Computed values

Compound; Symmetry; Case; measured; Method; Remark; Result
TlF; P4/nmm; at 0.5 GPa; -; DD-PBE0+SOC; -; theoretical band gap 3.86 eV
wurtzite zinc(II) selenide; -; [11-20] axis strained uniaxially by +0.5%; unstrained ZnSe (phase not stated): static permittivity 9.1 (single crystal, low frequency, cubic); r²SCAN; -; static permittivity 9.3
Cr5S4; I4/m, tetragonal; in the V5S4 lattice; -; r²SCAN; doubtful; "density of states within about 0.2 eV of the Fermi level 0.648 states/eV per atom; spin polarisation near the Fermi level -5.78 %; largest spin moment on one atom 2.772 μB"
LaNi2P2; I4/mmm, tetragonal; -; -; MACE-MPA-0 (machine-learned potential); -; lowest optical phonon at the zone centre (negative if imaginary) 53.81 cm⁻¹
Ca2Mg2S3Se; Amm2, orthorhombic; -; -; SevenNet-0+D3(BJ) (machine-learned potential); -; energy of formation -1.79 eV/atom
In2N4SiZn; I-42m, tetragonal; -; -; PBEsol; -; volume 12.7 Å³/atom
GeSn; P-3m1, trigonal; -0.8% (0001) biaxial strain; -; BEEF-vdW; -; volume 30.7 Å³/atom
TiIrMgAl; F-43m; on the lattice of TiIrZnAl; -; r²SCAN; -; "mean distance to the nearest neighbour 2.649 Å; mean distance from the Mg site to its 8 nearest neighbours 2.649 Å"
α′-gallium sesquisulfide; Cc, monoclinic; [010] axis strained uniaxially by -1.5%; unstrained Ga2S3 (Cc): highest zone-centre phonon 407 cm⁻¹ (powder, Raman scattering); r²SCAN; without LO-TO splitting; top optical phonon 407 cm-1
BaCa; P-3m1, trigonal; -; -; r²SCAN; doubtful; mean Fermi velocity 2.636 10⁵ m/s
ZrMoSe3Te; P3m1; -0.5% biaxial strain in the (0001) plane; -; rVV10; -; "density of states within about 0.2 eV of the Fermi level 0.468 states/eV per atom; energy relative to the unstrained cell 0.582 meV/atom; mean in-plane stress, positive in tension -0.560 GPa"
MgPSe3; R-3, rhombohedral; -; volume 23.91 Å³/atom (diffraction); r²SCAN+D3(BJ); -; volume 23.7 Å³/atom
PbPt2SiTi2; R3m, rhombohedral; -; -; PET-OMat-S (machine-learned potential); -; bulk modulus 138 GPa
Al2Se5Zn2; P-3m1, trigonal; -; -; PBEsol+D3(BJ); -; "elastic constant C33 80.87 GPa; elastic constant C44 16.78 GPa; Poisson's ratio (Hill average) 0.295"
AcAg2BS4; I222, orthorhombic; [100] axis strained uniaxially by -3.6%; -; PBEsol; -; "energy relative to the unstrained cell 5.577 meV/atom; uniaxial stress, positive in tension -2.554 GPa"
Al6Pb5; R-3c, rhombohedral; -; -; HSE06; -; volume 26.8 Å³/atom
As2BaMgSr; Cmc2_1, orthorhombic; -; -; PET-OMAD-S+D3(BJ) (machine-learned potential); -; volume 28.2 Å³/atom
NbRu2Ti; C2/m, monoclinic; -; -; WC; -; theoretical band gap 0.00 eV
Mg7S2Se3Te2; R3m, rhombohedral; +2% (0001) biaxial strain; -; PBEsol; -; volume 27.6 Å³/atom
Ag7Al; Fm-3m, cubic; -; -; AM05; -; energy of formation -0.05 eV/atom
Rb4SSe; P4/mmm; -1% biaxial strain in the (001) plane; -; PBEsol; -; "lowest optical phonon at the zone centre (negative if imaginary) 49.38 cm⁻¹; mean electronic relative permittivity 3.350; long-wavelength refractive index (mean over directions) 1.830; birefringence (extraordinary less ordinary index) 0.003"
Ag2O3; Fdd2; -1% biaxial strain in the (100) plane; unstrained Ag2O3 (Fdd2): volume 12.36 Å³/atom (diffraction); MACE-MPA-0 (machine-learned potential); -; volume 13.3 Å³/atom
Al6CuRh; P4/mmm, tetragonal; -; -; PBEsol; without LO-TO splitting; top optical phonon 368 cm-1
BeHg4Se5; I-4, tetragonal; +2% biaxial strain in (001), no Poisson relaxation; -; HSE06; -; theoretical band gap 0.49 eV